Computed values

We ran r²SCAN on CsLaTe2 (P63/mmc) and found that its mean electron effective mass is 0.58 m_e.

When Cs5HF4 (C2/m) is calculated with r²SCAN, the mean distance from F to its 6 nearest neighbours is 3.018 Å.

We ran DSH on lutetium sulfide (Lu2S3) (Pnma) and found that its computed band gap is 1.84 eV. In experiments on Lu2S3 (corundum, R-3c), the band gap is 3.18 eV.

We ran GGA-PBEsol on CaCd3Ru2Zn6 (R3m) and found that its longitudinal speed of sound in a polycrystal is 4.377 km/s, its transverse speed of sound in a polycrystal is 2.222 km/s and its elastic Debye temperature is 292.6 K.

We ran r²SCAN on scheelite-type BaMoO4 (I41/a) (+2.4% uniaxial strain along [100]) and found that its volume is 16.9 Å³/atom. In the lab, unstrained BaMoO4 (I41/a) shows a volume of 16.67 Å³/atom (298 K, diffraction).

When PtAg3 (C2/m) is calculated with r2SCAN+SOC, the formation energy is -0.01 eV/atom.

When RbCsTl2BrCl3 (Pm) is calculated with r²SCAN, the volume is 37.6 Å³/atom.

We ran r²SCAN on Cs2MgI2Cl2 (I4/mmm) (-1.5% uniaxial strain along [100]) (remark: without LO-TO splitting) and found that its highest zone-center phonon frequency is 216 cm-1.

When AgAu2TeSe3I (Cm) (+3% uniaxial strain along [001]) is calculated with r²SCAN (remark: without LO-TO splitting), the highest zone-center phonon frequency is 220 cm-1.

We ran r²SCAN on Cd3Hg2S4Te (Imm2) (at 2 GPa) and found that its volume is 26.5 Å³/atom.

We ran GGA-PBEsol on CrMnCoSi (F-43m) (remark: doubtful) and found that its elastic Debye temperature is 564.9 K.

When CsTiO6I (P312) (-3% biaxial strain in the (0001) plane) is calculated with HSE, the computed smallest direct gap is 4.109 eV.

When Cs3RbBr8 (Cm) is calculated with PET-OMat-S+D3(BJ) (machine-learned potential), the shear modulus (Hill average) is 2.76 GPa, the Young's modulus (Hill average) is 7.59 GPa, the highest zone-centre vibration of the computed cell is 212.4 cm⁻¹, the energy of mixing from CsBr2 and RbBr2 in the C2/m structure is 2.153 meV/atom, the Poisson's ratio (Hill average) is 0.378 and the longitudinal speed of sound in a polycrystal is 2.013 km/s.

When CsBiSeTe (R3m) is calculated with GGA-PBEsol, the lowest optical phonon at the zone centre (negative if imaginary) is 44.44 cm⁻¹, the mean lattice thermal conductivity at 300 K is 1.326 W/(m K), the lattice thermal conductivity across the c axis at 300 K is 1.391 W/(m K), the lattice thermal conductivity along the c axis at 300 K is 1.194 W/(m K) and the mean lattice thermal conductivity at 300 K with a single isotope of each element is 1.327 W/(m K).

When Ta2CrRh9 intermetallic (P-3m1) is calculated with GGA-PBEsol, the lowest optical phonon at the zone centre (negative if imaginary) is 99.50 cm⁻¹.

We ran GGA-PBEsol on Ti4Cd3 intermetallic (P6/mmm) (on the lattice of Ti4In3) and found that its density of states within about 0.2 eV of the Fermi level is 1.196 states/eV per atom, its spin polarisation near the Fermi level is -8.27 % and its largest spin moment on one atom is 0.478 μB.

We ran HSE on MgSF (C2/m) and found that its computed band gap is 1.45 eV.

When zirconium tantalum boride (ZrTa3B4) (Pmm2) is calculated with r²SCAN, the volume is 11.8 Å³/atom.

When GeHfO4 (Cmmm) is calculated with GGA-PBEsol, the mean electronic relative permittivity is 4.770 and the long-wavelength refractive index (mean over directions) is 2.184.

When InGaGe2O7 (Imma) is calculated with GGA-PBEsol, the formation energy is -1.67 eV/atom.

When CaBiSbF8 (Cm) is calculated with HSE06+BSE, the binding energy of the lowest direct exciton is 1.330 eV, the energy of the lowest bright exciton is 4.883 eV and the refractive index at 589 nm with excitons is 1.825.

When chromium boride (CrB3) (R-3m) is calculated with GGA-PBEsol, the shear modulus (Hill average) is 178.9 GPa, the Young's modulus (Hill average) is 438.7 GPa, the elastic constant C11 is 576.0 GPa, the elastic constant C12 is 162.2 GPa, the elastic constant C13 is 193.4 GPa and the elastic constant C33 is 283.4 GPa.

When Ca2AgGa intermetallic (Fm-3m) is calculated with rev-vdW-DF2, the lowest optical phonon at the zone centre (negative if imaginary) is 71.54 cm⁻¹.

When vanadium sulfide (VS2) (R3m) (-3.6% uniaxial strain along [1-100]) is calculated with r2SCAN+D3(BJ), the computed band gap is 0.00 eV.